{"formula": "Pd2Al3Sn", "sg": "Pn-3m", "xc": "PET-OMat-S (machine-learned potential)", "volume [Å³ per atom]": 19.0}
{"formula": "tetragonal Nb2Mo2VCr3C4", "sg": "I4mm, No. 107", "xc": "HSE06", "volume [Å³ per atom]": 11.1}
{"formula": "ScCdGa", "sg": "P-6m2", "xc": "LDA", "volume [Å³ per atom]": 18.4}
{"formula": "monoclinic LaLuY2O6", "sg": "Pm, No. 6", "xc": "GAM", "volume [Å³ per atom]": 14.7}
{"formula": "tetragonal ordered Ba0.25Ca0.75Se", "sg": "P4/mmm, No. 123", "case": "at 2 GPa", "xc": "PBEsol", "volume [Å³ per atom]": 27.2}
{"formula": "rhombohedral Zr3N2", "sg": "R-3m, No. 166", "case": "at 4.5 GPa", "xc": "rMS-RPBEl", "volume [Å³ per atom]": 14.3}
{"formula": "YAg2Al", "sg": "Fm-3m", "xc": "PBEsol", "volume [Å³ per atom]": 19.1}
{"formula": "cubic LaY3P4", "sg": "Pm-3m, No. 221", "xc": "PBEsol", "volume [Å³ per atom]": 23.2}
{"formula": "monoclinic TeOSe", "sg": "P21/m, No. 11", "xc": "MACE-MPA-0+D3(BJ) (machine-learned potential)", "volume [Å³ per atom]": 21.5}
{"formula": "orthorhombic YRuIr", "sg": "Imma, No. 74", "xc": "PBEsol", "volume [Å³ per atom]": 17.4}
{"formula": "rhombohedral Ga7P3As2Sb2", "sg": "R3m, No. 160", "xc": "PET-OMat-S (machine-learned potential)", "volume [Å³ per atom]": 24.2}
{"formula": "Ti2Ga", "sg": "I4/mmm", "experimental value": "Ti2Ga (P63/mmc): volume = 16.15 Å³/atom (diffraction)", "xc": "r2SCAN", "volume [Å³ per atom]": 16.2}
{"formula": "t-hafnium(IV) oxide", "case": "+1.5% biaxial strain in the (110) plane", "experimental value": "unstrained HfO2 (P21/c): volume = 11.53 Å³/atom (diffraction)", "xc": "PBEsol", "volume [Å³ per atom]": 11.2}
{"formula": "ZnSiF6", "sg": "R-3", "xc": "SevenNet-0 (machine-learned potential)", "volume [Å³ per atom]": 12.0}
{"formula": "cubic Hf3VC4", "sg": "Pm-3m, No. 221", "xc": "LAK", "volume [Å³ per atom]": 11.9}
{"formula": "ScInN2", "sg": "R-3m", "xc": "PBEsol", "volume [Å³ per atom]": 11.9}